8H perovskite NaBa4Ru3O12: theory against experiment

Volume: calculated: r2SCAN meta-GGA 14.04 Å³/atom | experiment: 13.99 Å³/atom (diffraction)